Calculated properties

## cubic ZrO2 in Fm-3m, at 4 GPa
hybrid DFT (HSE06) results
computed direct band gap: 5.580 eV
experimental value: ZrO2 (monoclinic, P21/c) at ambient pressure: smallest direct gap 5.3 eV (electron energy loss spectroscopy)

## GaB₅N₃P₃ in Amm2, No. 38
PBEsol+D3(BJ) results
remark: doubtful: it includes the strain energy of another functional's geometry
enthalpy of formation: -0.01 eV atom⁻¹

## Hf4Co7Ge6 in Im-3m, -3% biaxial strain in the (001) plane
PET-MAD-S 1.6 (machine-learned potential) results
cell volume per atom: 13.3 A^3/atom

## PdTe2 in P-3m1, +3.38% shear strain between [1-100] and [0001]
optB88-vdW results
D(E) averaged from about 0.2 eV below to about 0.2 eV above EF: 0.526 states/eV per atom
strain-induced change in total energy: -0.001 meV per atom
shearing stress (τ): 0.370 GPa

## MgMnTe2 in P-4m2, +2.4% uniaxial strain along [001]
MACE-MPA-0+D3(BJ) (machine-learned potential) results
cell volume per atom: 32.4 A^3/atom

## WMoN₂ in Pmc2₁, No. 26, under biaxial strain of +3% in the (100) plane
DFT (r2SCAN) results
D(E) averaged from about 0.2 eV below to about 0.2 eV above EF: 0.412 states/eV per atom
strain-induced change in total energy: 42.82 meV per atom
mean in-plane normal stress in the tension-positive convention: 21.44 GPa

## YNbO4 in Cmmm, at 2.5 GPa
DFT (r2SCAN) results
computed direct band gap: 2.864 eV
experimental value: YNbO4 (monoclinic fergusonite, C2/c) at ambient pressure: band gap 4.55 eV (powder, UV-vis diffuse reflectance)

## InTe in Fm3̄m, No. 225, pressurized to 4 GPa
PBE+D3(BJ) results
computed Eg: 0.00 eV
experimental value: InTe (I4/mcm) at ambient pressure: band gap 0.22 eV (polycrystal, optical absorption)